Co2Zr [Fd-3m, No. 227]
functional: SevenNet-0 (machine-learned potential)
Voigt–Reuss–Hill shear modulus: 44.97 GPa
E_Hill: 123.8 GPa
single-crystal elastic constant C11: 218.8 GPa
single-crystal elastic constant C12: 140.8 GPa
single-crystal elastic constant C44: 49.45 GPa
Poisson's ratio from the Hill-averaged bulk and shear moduli: 0.376
observed: C11 = 233 GPa

Cu [Fm-3m]
functional: DFT (LDA)
average DOS within approximately ±0.2 eV of the Fermi level: 0.301 states/eV per atom
average band velocity magnitude at EF: 10.83 10⁵ m/s

LaScO3 [C2/m], at 6 GPa
functional: DFT-PBE
lattice parameter a: 13.02 angstrom
lattice parameter b: 3.740 angstrom
c lattice constant: 6.273 angstrom
crystallographic density Dx: 5.627 g/cm3
mean distance to the closest neighbouring atom: 2.157 angstrom
shortest O–neighbor distance in the first coordination shell: 1.965 angstrom
observed: LaScO3 (perovskite, Pnma) at ambient pressure: density = 5.786 g/cm³ (from unit-cell volume)

rock-salt AgCl, initialized in the P21/m phase
functional: DFT-PBEsol
ΔE relative to the B1 phase: 0.01 meV/atom

WTaS4 [P-6m2, No. 187], +1% (0001) biaxial strain
functional: optB88-vdW
average DOS within approximately ±0.2 eV of the Fermi level: 0.409 states/eV per atom
energy difference ΔE with respect to the unstrained lattice: 3.140 meV/atom
mean in-plane stress (negative in compression): 2.630 GPa

Hf2SnGeO8 [Cmmm], -0.5% biaxial strain in the (001) plane
functional: DFT-PBEsol
calculated bandgap: 1.96 eV

CrN [I4/mmm, No. 139], -3% (001) biaxial strain
functional: CHGNet 0.3.0 (machine-learned potential)
energy difference ΔE with respect to the unstrained lattice: 10.29 meV/atom
mean in-plane stress (negative in compression): -6.228 GPa

Al3InZn2O8 [R-3m, No. 166], lattice parameters set to Zn2GaAl3O8 values
functional: DFT-PBEsol
calculated minimum direct band gap: 3.316 eV

rhabdophane-type NdPO4
functional: PBE0
magnetization M: 0.50 μ_B/atom

NiPd4Ca4As5 [Cmcm, No. 63]
functional: DFT-PBE
formation energy from the elements: -0.86 eV/atom

BiNbLi2O6 [R3, No. 146]
functional: SevenNet-0 (machine-learned potential)
Voigt–Reuss–Hill shear modulus: 23.38 GPa
E_Hill: 62.54 GPa
single-crystal elastic constant C11: 143.8 GPa
single-crystal elastic constant C12: 72.60 GPa
single-crystal elastic constant C13: 21.78 GPa
single-crystal elastic constant C33: 91.01 GPa

Au2Na [Fd-3m], on the lattice of Au2Bi
functional: DFT-PBE
average DOS within approximately ±0.2 eV of the Fermi level: 0.269 states/eV per atom

cubic SrZrO3 [Pm-3m]
functional: MACE-MPA-0+D3(BJ) (machine-learned potential)
V/N: 14.5 Å^3/atom
observed: SrZrO3 (Pnma): volume = 13.79 Å³/atom (diffraction)

Ni2PtCo2 [R3m, No. 160], (0001) in-plane biaxial strain of +2.4%, no out-of-plane cell relaxation
functional: DFT-PBEsol
magnetization M: 1.01 μ_B/atom

Al6NbTi [P4/mmm, No. 123]
functional: DFT-PBE
formation energy from the elements: -0.42 eV/atom

GaLiO2 [P63/mmc, No. 194]
functional: PBE0+D4
calculated minimum direct band gap: 5.417 eV
observed: GaLiO2 (Pna21): band gap = 5.2 eV

Al5Zn2 [C2/m, No. 12]
functional: MACE-MPA-0 (machine-learned potential)
remark: without LO-TO splitting
ω_max(Γ): 266 cm-1

SnHfN2Cl2, two-dimensional (2D) nanosheet
functional: revTPSS
remark: doubtful
electron affinity χ: 4.76 eV

Pb2SSe [P4/nmm, No. 129]
functional: vdW-DF
V/N: 30.8 Å^3/atom

AlMo2Ir [P4/mmm, No. 123]
functional: PET-OMat-S (machine-learned potential)
single-crystal elastic constant C44: 158.2 GPa
Poisson's ratio from the Hill-averaged bulk and shear moduli: 0.306
longitudinal sound speed in the polycrystalline material: 5.657 km/s
transverse sound velocity vt of the polycrystalline aggregate: 2.988 km/s
elastic Debye temperature θD: 402.1 K

delta2-MoN
functional: optB86b-vdW
average band velocity magnitude at EF: 7.018 10⁵ m/s

AlSbFe2O6 [R3, No. 146]
functional: PET-OMat-S (machine-learned potential)
remark: without LO-TO splitting
ω_max(Γ): 684 cm-1

millerite (NiS) [R3m, No. 160], -2% (0001) biaxial strain
functional: PET-MAD-S 1.6 (machine-learned potential)
energy difference ΔE with respect to the unstrained lattice: 7.426 meV/atom
mean in-plane stress (negative in compression): -4.612 GPa

Na7AgO4 [R-3m, No. 166]
functional: DFT-PBE
V/N: 21.0 Å^3/atom